First-principles data

| formula | symmetry | system | functional | remark | result | experiment |
|---|---|---|---|---|---|---|
| zircon-type VYbO₄(110) | - | 9.9 Å thick film | r²SCAN | 4f moments left out | net spin moment 0.00 Bohr magnetons per atom | - |
| Sc5Si3 | P63/mcm | - | rev-vdW-DF2 | - | density of states N(E) averaged over approximately EF ± 0.4 eV 0.700 states/eV per atom | - |
| monoclinic Pt₄Fe₃Ti₂(001) | C2/m | 15.3 Å thick film | HSE | - | density of states N(E) averaged over approximately EF ± 0.2 eV 0.379 states/eV per atom; degree of spin polarisation around EF -3.60 %; largest atomic spin magnetic moment 3.517 μB | - |
| SnGeTe2 | Cm | (010) surface, 8.6 Å film | GGA-PBEsol | - | avg. NN distance rNN 2.851 Å; z_max − z_min of the slab's atomic positions 6.791 Å; shortest interatomic distance 2.763 Å | - |
| monoclinic RbFrO₄(010) | C2/m | 8.5 Å thick film | GGA-PBEsol | - | density of states N(E) averaged over approximately EF ± 0.2 eV 1.839 states/eV per atom | - |
| trigonal Al₅Ag | P3̄m1 | Ni substitutional on Al (site 1 of 3), 1-in-20 replacement | LDA | doubtful | density of states N(E) averaged over approximately EF ± 0.4 eV 0.312 states/eV per atom | - |
| BaCuSO | Pmmm | - | SevenNet-0 (machine-learned potential) | - | Debye temperature (elastic) 244.6 K | - |
| tetragonal Co₈W | I4/mmm | - | r2SCAN+rVV10 | - | density of states N(E) averaged over approximately EF ± 0.4 eV 1.043 states/eV per atom; degree of spin polarisation around EF -42.47 %; largest atomic spin magnetic moment 1.731 μB | - |
| TlSe-type InGaSe2 | I4/mcm | Cd substituting for Ga, 1 in 8 | GGA-PBEsol | - | density of states N(E) averaged over approximately EF ± 0.4 eV 0.212 states/eV per atom | - |
| rhombohedral Sn₂Mn₃ | R3̄m | - | MACE-MPA-0 (machine-learned potential) | not the ground state | formation energy from the elements 0.00 eV/atom | - |
| tetragonal AmOCl | P4/nmm | neutral vacant Cl site, supercell of 24 atoms | r²SCAN | doubtful | density of states N(E) averaged over approximately EF ± 0.4 eV 0.767 states/eV per atom; degree of spin polarisation around EF 100 % | - |
| hexagonal GaSe | P6̄m2 | Pt substitutional on Se (site 2 of 2), 1-in-16 replacement | HSE | - | calculated widest gap in the density of states around EF 1.375 eV; calculated energy gap between occupied and unoccupied states 1.375 eV | undoped GaSe (P-6m2): band gap = 2.0 eV (300 K) |
| tetragonal Ir₂YP₂ | P4/nmm | - | GGA-PBEsol | - | formation energy from the elements -1.06 eV/atom | - |
| VHfS₂Se₂ | - | neutral vacant Hf site in a sheet, supercell of 36 atoms | optPBE-vdW | - | density of states N(E) averaged over approximately EF ± 0.4 eV 0.419 states/eV per atom; degree of spin polarisation around EF 34.81 %; net μ_spin per cell 3.175 μB; largest atomic spin magnetic moment 0.744 μB | - |
| trigonal BiSnIn(112̄0) | P3m1 | 8.5 Å thick film | r²SCAN | - | E_surf 0.21 J/m2 | - |
| monoclinic Si₇C₃ | Cm | Al substitutional on Si (site 4 of 7), 1-in-21 replacement | HSE | - | density of states N(E) averaged over approximately EF ± 0.4 eV 0.043 states/eV per atom | - |